Simulation summary

At the r2SCAN level, Ni4Al6O15(BO3) (No. 6) shows a density of 4.28 g/cm³, an energy above competing phases of 101 meV/atom and a cohesive energy of 5.57 eV/atom.

At the r2SCAN, harmonic level, ScW2Re2C4 (P-3m1) shows a lowest optical phonon at Γ (negative if imaginary) by r2SCAN of 85 cm⁻¹, a highest phonon at Γ without the LO shift by r2SCAN of 796 cm⁻¹, a lowest phonon among the waves that double the cell (negative if imaginary) by r2SCAN of 43 cm⁻¹, a most imaginary phonon (negative, or 0 if there is none) by r2SCAN of 0 cm⁻¹, a top of the phonon spectrum by r2SCAN of 796 cm⁻¹ and a mean phonon frequency by r2SCAN of 398 cm⁻¹.

At the r2SCAN level, La2Fe5Ir12 (No. 166) shows a density of 15.83 g/cm³, an energy above competing phases of 92 meV/atom, a cohesive energy of 6.39 eV/atom and a states at Fermi level of 0.84 per eV per atom.

At the r2SCAN+rVV10 level, In3AsS4 (No. 11) (no spin) shows a volume of 24.9 Å³ per atom.

According to r2SCAN+rVV10, ScInHfS5 (No. 160) has a net magnetic moment of 0.00 μB per atom.

At the PBEsol level, the (001) face of BaCuTiTe3 (No. 63) shows a work function of 3.48 eV.

According to r2SCAN, Hf9Zn7 (Pm-3m) has a formation energy of -0.15 eV per atom.

According to r2SCAN+U fit to orders, NbV3O8 (No. 5) has a magnon bandwidth by the fit to orders of 143 meV, a Curie-Weiss temperature by the fit to orders of 195 K, a mean-field Curie temperature by the fit to orders of 219 K and a spin-wave stiffness by the fit to orders of 150 meV Å².

At the r2SCAN+U level, Ni2TiSiO6 (No. 2) shows a net magnetic moment of 0.00 μB per atom.

According to PBEsol+DMFT at 600 K with a fixed double counting, Fe3Co2Al3 (No. 160) has a magnetic ions' share of the states at the poorer edge of the gap by DMFT, taken as 0 if there is no gap or a wide band sets it of 0.00 % and a mean lasting moment of the Fe atoms by DMFT of 1.09 μB.

At the G0W0 with the Wannier-Mott model (from r2SCAN) level, InGaS3 (P61) (remark: with the binding by the Wannier-Mott model) shows a theoretical optical gap by G0W0 and the Bethe-Salpeter equation of 3.43 eV and an energy of the lowest direct exciton by G0W0 and the Bethe-Salpeter equation of 3.44 eV. Experiment gives InGaS3 (P61) a band gap of 2.73 eV (imaging spectroscopic ellipsometry).

According to r2SCAN+rVV10, La2NiSnS6 (No. 26) has a largest atomic moment of 0.97 μB, a magnetisation of 0.00 T and a size of the spin polarisation at Fermi level of 0.00 %.

At the HSE06+D3 level, PdTe6O13 (No. 148) shows a formation energy of -0.90 eV per atom.

According to PET-MAD, harmonic, on a structure that the potential relaxed and DFT didn't, NiSc2O5 (No. 12) has a lowest optical phonon at Γ (negative if imaginary) by a learned potential of 184 cm⁻¹, a highest phonon at Γ without the LO shift by a learned potential of 698 cm⁻¹, a lowest phonon among the waves that double the cell (negative if imaginary) by a learned potential of 80 cm⁻¹, a most imaginary phonon (negative, or 0 if there is none) by a learned potential of 0 cm⁻¹, a top of the phonon spectrum by a learned potential of 712 cm⁻¹ and a mean phonon frequency by a learned potential of 406 cm⁻¹.

At the r2SCAN+U level, Ca3Fe4V6O24 (No. 2) shows a density of 3.46 g/cm³ and an energy above competing phases of 14 meV/atom.

At the r2SCAN+U level, iron sesquioxide (No. 12) shows a twist of the spin spiral of 201 ° per nm, a period of the spin spiral of 18 Å and an angle from collinear of the spiral's nearest spins that turn of 62 °.

At the r2SCAN level, Nb7Ge (No. 53) shows a volume of 17.7 Å³ per atom.

At the spin-polarised G0W0 from HSE06 level, CuCd4O5 (No. 87) (start: HSE06) shows a margin from the conduction edge up to the lowest empty d level by G0W0 from HSE06 of 2.10 eV.

At the r2SCAN level, the (010) face of La2HfO5 (No. 36) shows a surface energy of 1.15 J/m².

According to r2SCAN, WGa (No. 139) has a density of 11.34 g/cm³, an energy above competing phases of 126 meV/atom, a cohesive energy of 5.33 eV/atom and a states at Fermi level of 0.36 per eV per atom.

At the r2SCAN+rVV10 level, In13P11S3 (No. 9) shows a density of 4.59 g/cm³, an energy above competing phases of 19 meV/atom and a cohesive energy of 3.47 eV/atom.

According to r2SCAN, VCrGaN (P63mc) has a largest atomic moment of 2.16 μB, a magnetisation of 0.00 T, a size of the spin polarisation at Fermi level of 0.00 % and a lead of parallel spins over the best other order of -55 meV per magnetic atom.

At the r2SCAN level, K3CoSn4 (No. 59) shows a net magnetic moment of 0.00 μB per atom.

According to r2SCAN, the (110) face of sodium orthostannate (No. 114) has a surface energy of 0.38 J/m².